Calculated properties

With LDA, we obtain for an I-on-Te substitution (I$_{Te}$) (next to 3 W) in Se$_{2}$TaTe$_{2}$W (space group P3m1) (dopant: I, 12.5%) a DOS near E$_{F}$ (about ±0.4 eV) of 0.450 states/eV per atom.
With PBE, we obtain for an In-on-Si substitution (In$_{Si}$) (site 3 of 3) in ordered PtGe$_{0.25}$Si$_{0.75}$ (space group Pm) (dopant: In, 16.7%) a DOS near E$_{F}$ (about ±0.4 eV) of 0.253 states/eV per atom.
With PBE+D3, we obtain for a thin (100)-oriented layer of AsGa$_{2}$InP$_{2}$ (~8 Å thick, indexed on the ordered crystal's axes, outermost As replaced by N) a calculated minimum direct energy gap of 0.979 eV.
With PBE, we obtain for a (001) slab of Co$_{2}$Cu$_{3}$ (space group Immm) (film 6.1 angstroms in thickness) a DOS near E$_{F}$ (about ±0.2 eV) of 0.814 states/eV per atom, a near-E$_{F}$ spin polarization of -59.75 % and a largest local spin magnetic moment μ$_{spin}$ of 1.645 μB.
Calculations on an Al-on-Ge substitution (Al$_{Ge}$) (site 4 of 4) in ordered GeS$_{0.25}$Se$_{0.75}$ (space group Pm) (dopant: Al, 12.5%) with r²SCAN+rVV10 yield a unit cell dimension a of 4.713 Å, a unit cell dimension b of 3.734 Å, a cell parameter along the c axis of 10.25 Å, an average distance from the impurity site to the 3 nearest atoms of 2.469 Å and a relative change in volume per atom of -2.219 %.
Calculations on a (010) slab of barium diselenide (BaSe$_{2}$) (space group C2/c) (film 7.2 angstroms in thickness) with HSE06@PBE yield an ionisation energy of 4.35 eV.
Calculations on neutral Cd on the Mg site (Cd$_{Mg}$) (site 1 of 3) in ordered Mg$_{0.75}$Cd$_{0.125}$Zn$_{0.125}$O (space group P4/mmm) (32-atom simulation cell, with respect to the elemental phases) with MACE-MPA-0 (machine-learned potential) yield an energy of formation of 3.70 eV.
Calculations on a neutral Pb vacancy (next to 3 Br and 3 I) in Pb2BrI3 (space group P3m1) (24-atom cell) with vdW-DF-cx (remark: doubtful: the moment doesn't fit the electron count, so bands are partly filled on this k-mesh) yield a M$_{tot}$ per cell of 1.845 μB and a largest local spin magnetic moment μ$_{spin}$ of 0.180 μB.
Calculations on CaFeOS (space group P6$_{3}$mc) with PBEsol (remark: not the ground state) yield a DOS near E$_{F}$ (about ±0.4 eV) of 0.606 states/eV per atom, a near-E$_{F}$ spin polarization of -75.85 % and a largest local spin magnetic moment μ$_{spin}$ of 2.895 μB.
With r2SCAN, we obtain for Zn12SeSTe10 (space group P1, #1) an average nearest-neighbor distance around S (CN = 4) of 2.387 Å.
Calculations on a freestanding sheet of tantalum(IV) sulfide (TaS$_{2}$) (space group R$\bar{3}$m) (number of layers: 3) with LDA yield a WF of 5.36 eV. Experiment gives TaS2 (P63/mmc) a work function of 5.6 eV.
With PBEsol, we obtain for neutral interstitial Na (Na$_{i}$) in LaNaNi$_{4}$Si$_{2}$ (space group P$\bar{6}$m2) (supercell size: 32 atoms) a DOS near E$_{F}$ (about ±0.4 eV) of 0.630 states/eV per atom.